compound & space group & method & calculated electronic band gap [eV] & measured \\
\hline
Ba₂BiO₆Ta & R3̄ & hybrid DFT (HSE06) & 3.61 & Ba2BiO6Ta (R-3): band gap = 3.2 eV (film, 40 nm, optical absorption) \\
MgPd2Be & P4/mmm & DFT (r2SCAN) & 0.00 & - \\